Simulation summary

## La5MgPtCu in Amm2
DFT (PBE) results
computed band gap: 0.00 eV

## BiMgO(BO3) in Pnma
hybrid DFT (HSE06) results
computed band gap: 4.01 eV

## Na2GeSeCl2 in Pmn21
evGW0 results
computed band gap: 1.35 eV

## Y2UO6 in Immm
hybrid DFT (HSE06) results
computed band gap: 3.11 eV

## Cs2TeSeS in Cc
DD-RSH-CAM with spin-orbit coupling results
computed band gap: 2.36 eV

## GaSi2P in R3m
hybrid DFT (HSE06) results
computed band gap: 1.48 eV

## Ag2CuAsS4 in I-4
hybrid DFT (HSE06) results
computed band gap: 1.34 eV

## Cs2BiCl3F2 in Cmcm
hybrid DFT (HSE06) results
computed band gap: 5.02 eV

## K2MgBr4 in I4/mmm
hybrid DFT (HSE06) results
computed band gap: 5.02 eV

## TaVH2 in P2/m
DFT (r2SCAN) results
computed band gap: 0.00 eV

## NaBeP in P4/nmm
hybrid DFT (HSE06) results
computed band gap: 2.22 eV

## MgZn7 in P-6m2
DFT (PBEsol) results
computed band gap: 0.00 eV

## Li2SrSiTe4 in I-42m
hybrid DFT (HSE06) results
computed band gap: 1.26 eV

## TiWB2O8 in I-4
DFT (r2SCAN) results
computed band gap: 2.32 eV

## Ag2SiP2 in I-42d
hybrid DFT (HSE06) results
computed band gap: 0.63 eV

## cubic perovskite RbMgF3 in Pm-3m
G0W0 with spin-orbit coupling results
computed band gap: 12.35 eV

## cryolite-type Na3ScCl6
hybrid DFT (HSE06) results
computed band gap: 5.62 eV

## Y2RuGe2 in C2/m
DFT (r2SCAN) results
computed band gap: 0.00 eV

## BrCl in P3_1
HSE06+D3 results
computed band gap: 2.91 eV

## inverse perovskite LiBaF3
DD-r2SCANH with spin-orbit coupling results
computed band gap: 11.47 eV
experiment: optical gap = 10.08 eV (single crystal, VUV absorption edge)

## CaBr2 in Pnma
DD-r2SCANH with spin-orbit coupling results
computed band gap: 6.62 eV

## KSrTiNbO6 in F-43m
hybrid DFT (HSE06) results
computed band gap: 3.10 eV

## β-TaON
DD-r2SCANH with spin-orbit coupling results
computed band gap: 3.24 eV
experiment: band gap = 2.5 eV

## CaIrAs in P2_13
DFT (r2SCAN) results
computed band gap: 0.00 eV